First-principles data

DFT-HSE06 predicts that NaScAs2O7 (space group C2) has a computed largest energy gap near the Fermi level of 5.928 eV and a computed electronic gap between occupied and empty levels of 5.928 eV. DFT-HSE06 gives rhombohedral Be₂BO₃F (space group R-3c) a computed largest energy gap near the Fermi level of 8.159 eV and a computed electronic gap between occupied and empty levels of 8.159 eV. DFT-r2SCAN predicts that Ga(B) (next to 2 As and 2 Sb) in orthorhombic B₅P₂As₂Sb (space group Imm2) (1 out of 25) has a computed largest energy gap near the Fermi level of 0.339 eV and a computed electronic gap between occupied and empty levels of 0.339 eV. r2SCANh predicts that a neutral Al-on-Ga antisite (site 2 of 3) in InGa3AlP5 (space group P1) (40-atom cell) has a computed largest energy gap near the Fermi level of 2.228 eV and a computed electronic gap between occupied and empty levels of 2.228 eV. HISS predicts that Ta(V) in scheelite-type yttrium orthovanadate (1 out of 4) has a computed largest energy gap near the Fermi level of 5.425 eV and a computed electronic gap between occupied and empty levels of 5.425 eV. In experiments on YVO4 (I41/amd), the optical gap is 3.78 eV (at an unstated temperature, by optical absorption, on a single crystal). DFT (LDA) predicts that As(S) (site 2 of 2) in orthorhombic ordered Cd₀.₅Zn₀.₅S₀.₇₅Se₀.₂₅ (space group Fmm2) (1 out of 12) (remark: doubtful: the moment doesn't fit the electron count, so bands are partly filled on this k-mesh) has a computed largest energy gap near the Fermi level of 0.215 eV and a computed electronic gap between occupied and empty levels of 0.000 eV. HISS predicts that Pd(Ni) in monoclinic HNiOCl (space group Cm) (1 out of 9) has a computed largest energy gap near the Fermi level of 4.168 eV, a computed electronic gap between occupied and empty levels of 4.168 eV, a cell spin magnetic moment of 14 μ_B and a maximum atom-resolved spin moment of 1.742 μ_B. CAM-B3LYP predicts that trigonal BeCdHgS₃ (space group P3m1) has a computed largest energy gap near the Fermi level of 4.669 eV and a computed electronic gap between occupied and empty levels of 4.669 eV. DFT-HSE06 gives Y substituting for Cd in chalcopyrite CdGeAs2 (space group I-42d) (1 in 10) a computed largest energy gap near the Fermi level of 0.540 eV and a computed electronic gap between occupied and empty levels of 0.000 eV. As measured, undoped CdGeAs2 (I-42d) has a band gap of 0.53 eV. ωB97X predicts that S(Se) (q = 0) (site 4 of 4) in triclinic SnGe₂SSe₂ (space group P1) (36-atom host supercell) (remark: doubtful) has a computed largest energy gap near the Fermi level of 3.922 eV and a computed electronic gap between occupied and empty levels of 3.922 eV. DFT-r2SCAN gives Au substituting for Pb (site 7 of 7) in Pb7S4Se3 (space group Cm) (1 in 21) a computed largest energy gap near the Fermi level of 0.707 eV and a computed electronic gap between occupied and empty levels of 0.000 eV. DD-r2SCANH predicts that cubic magnesium peroxide has a computed largest energy gap near the Fermi level of 8.468 eV and a computed electronic gap between occupied and empty levels of 8.468 eV. When MgO2 (Pa-3) is measured, the optical gap is 4.41 eV (nanostructure, UV-Vis absorption). DFT-HSE06 predicts that triclinic Mg₂CdZn₃Te₆ (space group P1) has a computed largest energy gap near the Fermi level of 2.316 eV and a computed electronic gap between occupied and empty levels of 2.316 eV. DFT-HSE06 gives a neutral S vacancy (site 1 of 2) in RbKSc2S4 (space group P-6m2) (32-atom cell) a computed largest energy gap near the Fermi level of 2.273 eV, a cell spin magnetic moment of 0.000 μ_B and a maximum atom-resolved spin moment of 0.000 μ_B. RS-DDH gives F substituting for Cl in Na2H4BO4Cl (space group P4/nmm) (1 in 4) a computed largest energy gap near the Fermi level of 9.045 eV and a computed electronic gap between occupied and empty levels of 9.045 eV. DFT-PBEsol gives Se(Mg) in wurtzite magnesium telluride (1 out of 18) a computed largest energy gap near the Fermi level of 1.201 eV and a computed electronic gap between occupied and empty levels of 1.201 eV. When undoped MgTe (β, wurtzite, P63mc) is measured, the band gap is 3.49 eV (direct).